Calculated properties

Calculations on orthorhombic SrEuAl8 [Cmmm] with PET-OMat-S (machine-learned potential) yield a volume per atom of 21.8 Å3/atom.
With r2SCAN+rVV10, we obtain for orthorhombic ordered Sn0.5Si0.5O2 [Cmmm] ((010) in-plane biaxial strain of +1.5%, no out-of-plane cell relaxation) a hole effective mass m_h* harmonically averaged over directions of 1.363 m0, a total energy per atom referenced to zero strain of 10.29 meV atom⁻¹ and an avg. in-plane stress (+ = tension) of 11.23 GPa.
With HSE, we obtain for cubic SrCo3O4 [Pm-3m] a magnetic moment per atom of 1.12 μB per atom.
Calculations on tetragonal SrMg2N2 [P4mm] (uniaxially strained by -1.5% along [100]) with GGA-PBEsol (remark: without LO-TO splitting) yield a maximum zone-center phonon frequency (no LO-TO splitting) of 638 cm-1.
Calculations on rhombohedral ordered Sc0.5Ga0.5N [R-3m] with GGA-PBE yield a lattice constant a of 3.138 Å, a cell length c of 14.93 Å, a mass per unit volume of 5.585 g/cm3 and an average distance from each atom to its closest neighbor of 2.186 Å.
Calculations on monoclinic Na3PS2Se2 [Cc] (Cc ordering) with GGA-PBEsol (remark: doubtful: the cells may differ in a second way, such as a distortion that only some of them made, so their differences needn't come from the stated change) yield an electron band mass of 0.56 m0.
With HSE06@PBE, we obtain for hexagonal InNbC2 [P6_3mc] a theoretical bandgap of 1.19 eV.
With GGA-PBE, we obtain for triclinic CdZnNbVO7 [P1] (under biaxial strain of -3% in the (001) plane) a lattice constant a of 5.203 Å, a lattice parameter b of 5.266 Å, a cell length c of 6.057 Å, a mass per unit volume of 4.627 g/cm3, an average distance from each atom to its closest neighbor of 1.818 Å and a shortest center-to-vertex distance in the Nb coordination polyhedron of 1.843 Å.
With GGA-PBE, we obtain for rhombohedral LiAgCl2 [R-3m] (remark: doubtful: it includes the strain energy of another functional's geometry) an E_form of -1.11 eV per atom.
Calculations on monoclinic PtPd2RuSi4 [Pm] with SevenNet-l3i5 (machine-learned potential) yield a G_H of 45.27 GPa, a Young's modulus (Voigt–Reuss–Hill average) of 124.8 GPa, a ν (Hill average) of 0.378, an isotropic aggregate V_P of 5.148 km s⁻¹, a polycrystalline shear wave velocity of 2.278 km s⁻¹ and a Debye temperature from elastic constants of 311.9 K.
Calculations on trigonal ordered Hg0.5Zn0.5S [P3m1] with GGA-PBEsol yield an E_form of -0.49 eV per atom.
With r²SCAN, we obtain for orthorhombic Ba2SrZr3O9 [Pmm2] (remark: doubtful: it includes the strain energy of another functional's geometry) an E_form of -3.61 eV per atom.
Calculations on monoclinic Si3N2P2 [P2_1/m] with GGA-PBEsol yield a lowest ω_opt(Γ) (< 0 if imaginary) of 104.7 cm-1.
With GGA-PBE, we obtain for tetragonal In2AlSb3 [I-4m2] (remark: doubtful) an elastic modulus C44 of 27.32 GPa, a ν (Hill average) of 0.277, an empirical Vickers hardness estimate of 3.151 GPa, an isotropic aggregate V_P of 3.692 km s⁻¹, a polycrystalline shear wave velocity of 2.050 km s⁻¹ and a Debye temperature from elastic constants of 208.5 K.
With r²SCAN, we obtain for tetragonal HfTiAg [I4mm] (under biaxial strain of +1% in the (100) plane) an electronic density of states near the Fermi level (within about 0.2 eV) of 0.430 states/eV per atom and a mean carrier speed at the Fermi energy of 4.432 10⁵ m/s.
Calculations on W2Nb3 [Fmmm] with rVV10 (remark: doubtful: it includes the strain energy of another functional's geometry) yield an E_form of -0.01 eV per atom.
Calculations on rhombohedral Hf4ZrC4O [R3m] (uniaxially strained by -0.8% along [1-100]) with optB88-vdW yield an electronic density of states near the Fermi level (within about 0.2 eV) of 0.273 states/eV per atom.
With MACE-MPA-0 (machine-learned potential), we obtain for orthorhombic ZnMn5Ir2 [Amm2] an E_form of -0.11 eV per atom.
Calculations on ilmenite-type manganese titanate (+3.38% shear, axes [1-100] and [11-20]) with GGA-PBE yield an electron band mass of 2.39 m0.
Calculations on ScYO3 [P3m1] with SevenNet-l3i5 (machine-learned potential) yield a volume per atom of 12.7 Å3/atom.
With GGA-PBEsol, we obtain for monoclinic HfNiSi4 [P2/c] (at 12 gigapascals) a longest center-to-vertex distance in the Ni coordination polyhedron of 2.572 Å and a relative volume variation of -11.34 %.
Calculations on orthorhombic TiNbO4 [Imm2] with GGA-PBE yield a mass per unit volume of 3.069 g/cm3, an average distance from each atom to its closest neighbor of 1.906 Å, a lattice constant a of 3.947 Å, a lattice parameter b of 6.176 Å, a cell length c of 9.092 Å and a ⟨d_NN⟩ (Ti site, 5-fold coordination) of 1.953 Å.
Calculations on tetragonal CuIn2AsS2 [I-4m2] with GGA-PBE yield an E_form of -0.37 eV per atom.
With GGA-PBEsol, we obtain for orthorhombic ordered SrZr0.5Ti0.5O3 [Amm2] (at 4 gigapascals) a lattice constant a of 7.892 Å, a lattice parameter b of 5.681 Å, a cell length c of 5.724 Å, a mass per unit volume of 5.310 g/cm3, an average distance from each atom to its closest neighbor of 2.058 Å and a shortest center-to-vertex distance in the Zr coordination polyhedron of 1.989 Å.
Calculations on tetragonal BaPbSn2O6 [P4/mmm] (in the unit cell of BaPbTi2O6) with LDA yield a theoretical direct band gap of 2.778 eV.
Calculations on monoclinic hafnium tetrachloride [P2/c] (+1% strain along [001], no Poisson relaxation) with HSE06@PBE yield a theoretical bandgap of 5.38 eV.
Calculations on monoclinic ordered SnS0.75Se1.25 [Cm] (under biaxial strain of +1% in the (100) plane) with LDA (remark: doubtful) yield an electron band mass of 0.25 m0.
With RPBE, we obtain for CsCl-type iron monoaluminide an electronic density of states near the Fermi level (within about 0.2 eV) of 1.116 states/eV per atom, a spin polarization near the Fermi level of -76.48 % and a maximum site-projected spin moment of 0.771 μB. Experiment gives FeAl (Pm-3m) an ordered moment of 0 μB (for Fe).
With PBE+SOC, we obtain for a sheet of Ge3S5Te (remark: doubtful) a work function Φ of 5.04 eV.
With GGA-PBE, we obtain for rutile hafnia [P4_2/mnm] (in the unit cell of NbO2) a theoretical bandgap of 3.38 eV. When unstrained HfO2 (monoclinic, P21/c) is measured, the band gap is 5.7 eV.
With GW (G0W0@LDA), we obtain for tetragonal HfSnO4 [P4/mmm] a theoretical bandgap of 2.12 eV.
With r²SCAN, we obtain for HfTa4C5 [Immm] (-1% uniaxial strain along [001]) a longest center-to-vertex distance in the C coordination polyhedron of 2.267 Å and a mean ε_trans of 0.232 %.